{"formula": "alpha-bismuth", "case": "Sr_Bi, substitution level 1/32", "xc": "DFT (r2SCAN)", "cell length a [angstrom]": 4.523, "lattice constant c [angstrom]": 12.43, "average distance from the dopant site to its 6 nearest neighbors [angstrom]": 3.438, "volume change per atom [%]": -0.180}
{"formula": "intermetallic MgRh5Zn4", "sg": "P4/mmm", "case": "Ga_Zn (site 2 of 2), substitution level 1/16", "xc": "DFT (r2SCAN)", "cell length a [angstrom]": 3.007, "lattice constant c [angstrom]": 15.03, "average distance from the dopant site to its 8 nearest neighbors [angstrom]": 2.575, "volume change per atom [%]": 0.020}
{"formula": "Mn5Si3-type Zr5Si3", "case": "Ru_Zr (8-fold site), 5% Ru doping", "xc": "DFT (r2SCAN)", "cell length a [angstrom]": 7.946, "lattice constant c [angstrom]": 5.526, "average distance from the dopant site to its 8 nearest neighbors [angstrom]": 2.714, "volume change per atom [%]": -2.063}
{"formula": "La2PAs", "sg": "P4/mmm", "xc": "DFT (r2SCAN)", "cell length a [angstrom]": 4.336, "lattice constant c [angstrom]": 6.132, "mass density [g/cm³]": 5.527, "mean nearest-neighbor separation [angstrom]": 3.066, "shortest interatomic distance d_min [angstrom]": 3.066}
{"formula": "Be2CuGaSe4", "sg": "I-42m", "xc": "DFT (PBEsol)", "cell length a [angstrom]": 5.354, "lattice constant c [angstrom]": 10.75, "mass density [g/cm³]": 5.035, "mean nearest-neighbor separation [angstrom]": 2.289, "mean separation ⟨d⟩ between beryllium and its 4 closest neighbors [angstrom]": 2.254}
{"formula": "cobalt technetium chloride (CoTcCl6)", "sg": "P-31m", "xc": "r2SCAN+rVV10", "cell length a [angstrom]": 6.108, "lattice constant c [angstrom]": 5.859}
{"formula": "zirconium titanium chromium nitride (Zr2Ti3CrN6)", "sg": "P-1", "xc": "DFT (r2SCAN)", "cell length a [angstrom]": 3.086, "lattice parameter b [angstrom]": 5.309, "lattice constant c [angstrom]": 8.102}
{"formula": "intermetallic Sc2Pt9Zn", "sg": "P4/mmm", "xc": "DFT (r2SCAN)", "cell length a [angstrom]": 3.958, "lattice constant c [angstrom]": 11.81}
{"formula": "TiV8Mo3", "sg": "P3m1", "case": "Mn substituting for V (site 1 of 4), 1 in 24", "xc": "DFT (r2SCAN)", "cell length a [angstrom]": 4.979, "lattice constant c [angstrom]": 7.918, "average distance from the dopant site to its 6 nearest neighbors [angstrom]": 2.409, "volume change per atom [%]": -0.602}
{"formula": "indium iron phosphide (In15FeP16)", "sg": "I-43m", "xc": "hybrid DFT (HSE06)", "cell length a [angstrom]": 11.75}
{"formula": "dicobalt nitride", "case": "slab cut parallel to the (100) plane, thickness ≈ 8 Å", "xc": "DFT (PBEsol)", "cell length a [angstrom]": 2.792, "lattice parameter b [angstrom]": 4.485, "mean nearest-neighbor separation [angstrom]": 1.840, "thickness excluding van der Waals radii [angstrom]": 7.385}
{"formula": "barium copper oxide (BaCu3O4)", "sg": "Cmmm", "case": "Li_Cu (site 1 of 2), 16.7% Li doping", "xc": "DFT (r2SCAN)", "cell length a [angstrom]": 5.473, "lattice parameter b [angstrom]": 10.96, "lattice constant c [angstrom]": 3.941, "average distance from the dopant site to its 4 nearest neighbors [angstrom]": 1.983, "volume change per atom [%]": -1.115}
{"formula": "Ba2In4GeSn3", "sg": "P-4m2", "xc": "DFT (r2SCAN)", "cell length a [angstrom]": 5.287, "lattice constant c [angstrom]": 10.94}
{"formula": "intermetallic UNi4Al", "sg": "F-43m", "xc": "DFT (r2SCAN)", "cell length a [angstrom]": 6.816, "observed": "a = 6.81 Å (UNi5 type (AuBe5 type), cubic, X-ray diffraction)"}
{"formula": "intermetallic NdAgSn", "sg": "P63mc", "xc": "DFT (PBEsol)", "cell length a [angstrom]": 4.742, "lattice constant c [angstrom]": 7.562, "mass density [g/cm³]": 8.363, "mean nearest-neighbor separation [angstrom]": 2.912, "shortest interatomic distance d_min [angstrom]": 2.800}
{"formula": "Ge2C", "sg": "I41/amd", "xc": "DFT (r2SCAN)", "cell length a [angstrom]": 3.480, "lattice constant c [angstrom]": 15.07}
{"formula": "CaNi4AsP2", "sg": "P4/mmm", "xc": "DFT (r2SCAN)", "cell length a [angstrom]": 3.895, "lattice constant c [angstrom]": 7.269}
{"formula": "cesium hexafluoroplatinate(IV)", "sg": "P-3m1", "xc": "hybrid DFT (HSE06)", "cell length a [angstrom]": 6.288, "lattice constant c [angstrom]": 5.131, "mass density [g/cm³]": 5.433, "mean nearest-neighbor separation [angstrom]": 2.220, "shortest interatomic distance d_min [angstrom]": 1.946, "observed": "a = 6.225, c = 5.018 Å (298 K, powder X-ray diffraction)"}
{"formula": "HfTa3C2As2", "sg": "P3m1", "case": "Pb_As (next to 3 Hf and 3 Ta), substitution level 1/8", "xc": "DFT (r2SCAN)", "cell length a [angstrom]": 3.347, "lattice constant c [angstrom]": 12.18, "average distance from the dopant site to its 6 nearest neighbors [angstrom]": 2.826, "volume change per atom [%]": 1.770}
{"formula": "sodium scandium silver chloride (NaScAg2Cl6)", "sg": "R3", "case": "Au_Ag (site 2 of 2), substitution level 1/8", "xc": "hybrid DFT (HSE06)", "cell length a [angstrom]": 6.828, "lattice constant c [angstrom]": 18.38, "average distance from the dopant site to its 6 nearest neighbors [angstrom]": 3.124, "volume change per atom [%]": 0.481}
{"formula": "Fe2Ni5", "sg": "R-3m", "case": "Au substituting for Ni (next to 12 Ni), 5% Au", "xc": "DFT (PBEsol)", "cell length a [angstrom]": 2.482, "lattice constant c [angstrom]": 42.73, "average distance from the dopant site to its 12 nearest neighbors [angstrom]": 2.522, "volume change per atom [%]": 2.642}
{"formula": "titanium vanadium nitride (Ti3VN4)", "sg": "Cmmm", "case": "Nb_V, substitution level 1/4", "xc": "DFT (r2SCAN)", "cell length a [angstrom]": 5.968, "lattice parameter b [angstrom]": 8.449, "lattice constant c [angstrom]": 2.986, "average distance from the dopant site to its 6 nearest neighbors [angstrom]": 2.143, "volume change per atom [%]": 1.644}
{"formula": "Be8PO7", "sg": "Cm", "case": "far pair", "xc": "DFT (r2SCAN)", "cell length a [angstrom]": 9.111, "lattice constant c [angstrom]": 6.732, "minimum P–P separation [angstrom]": 4.552}
{"formula": "barium silver antimonide (BaAgSb)", "sg": "P-6m2", "xc": "DFT (r2SCAN)", "cell length a [angstrom]": 4.848, "lattice constant c [angstrom]": 14.10}